Calculated properties

ordered Cd0.2Zn0.8O [I-4m2] / PET-OMat-S (machine-learned potential) (remark: without LO-TO splitting) / highest zone-center phonon: 507 cm⁻¹
AuCo4In3 intermetallic [P-6m2] / PET-OMat-S (machine-learned potential) (remark: without LO-TO splitting) / highest zone-center phonon: 232 cm⁻¹
wurtzite InAs [P6_3mc] / GFN1-xTB (tight binding) (remark: without LO-TO splitting) / highest zone-center phonon: 232 cm⁻¹; vs lab value: InAs (P63mc): highest zone-centre phonon = 217.2 cm⁻¹ (nanostructure, 78 K, Raman scattering)
NiAs-type TiAs, ε_biax = +0.8% in the (0001) plane / DFT (PBE) (remark: without LO-TO splitting) / highest zone-center phonon: 263 cm⁻¹
SrCo2 [Fd-3m], on the lattice of SrRh2 / DFT (PBEsol) (remark: without LO-TO splitting) / highest zone-center phonon: 176 cm⁻¹
WO3 (tungsten oxide) [Pm-3m], +2% [001] uniaxial strain, lateral dimensions fixed / rev-vdW-DF2 (remark: without LO-TO splitting) / highest zone-center phonon: 566 cm⁻¹
ordered AlAs0.5Sb0.5 [R3m], shear strain of +2.25% between the [1-100] and [0001] directions / PET-OMAD-S (machine-learned potential) (remark: without LO-TO splitting) / highest zone-center phonon: 350 cm⁻¹
PbMg4Se5 (lead magnesium selenide) [Imm2] / MACE-MPA-0 (machine-learned potential) (remark: without LO-TO splitting) / highest zone-center phonon: 279 cm⁻¹
NaLiSO4 [P63] / DFT (PBE) (remark: without LO-TO splitting) / highest zone-center phonon: 1160 cm⁻¹
Ge7Si [P3m1], -2.25% uniaxial strain along [11-20], other dimensions held / DFT (PBEsol) (remark: without LO-TO splitting) / highest zone-center phonon: 397 cm⁻¹
CrB-type NiB, -0.75% axial strain in the [001] direction / DFT (PBEsol) (remark: without LO-TO splitting) / highest zone-center phonon: 800 cm⁻¹
GeSiC2 [P-6m2], +1% uniaxial strain along [0001], other dimensions held / PBEsol+D3(BJ)-ATM (remark: without LO-TO splitting) / highest zone-center phonon: 937 cm⁻¹
PdTi3Ge2Si2 [Pm] / SevenNet-0 (machine-learned potential) (remark: doubtful: it relaxed to a cell whose proportions differ from the given one's by over 8%; without LO-TO splitting) / highest zone-center phonon: 363 cm⁻¹
CdCuAl2 intermetallic [P-3m1] / DFT (PBE) (remark: without LO-TO splitting) / highest zone-center phonon: 276 cm⁻¹
Cs5LiS6 (cesium lithium sulfide) [Amm2] / SevenNet-0+D3(BJ) (machine-learned potential) (remark: doubtful: it relaxed to a cell whose proportions differ from the given one's by over 8%; without LO-TO splitting) / highest zone-center phonon: 509 cm⁻¹
tetragonal BaTiO3, -2% axial strain in the [100] direction / SevenNet-l3i5 (machine-learned potential) (remark: without LO-TO splitting) / highest zone-center phonon: 581 cm⁻¹; vs lab value: unstrained BaTiO3 (P4mm): highest zone-centre phonon = 515 cm⁻¹ (single crystal, Raman)